According to r2SCAN+U, monoclinic NaNiZr2F11 (C2/m) has an atomic volume of 14 Å³ per atom. Measurements on NaNiZr2F11 (C2/m) find a volume of 13.85 Å³/atom (293 K, diffraction).
At the r2SCAN+rVV10 level, rhombohedral GeSbTe3 (R-3) shows an atomic volume of 33 Å³ per atom.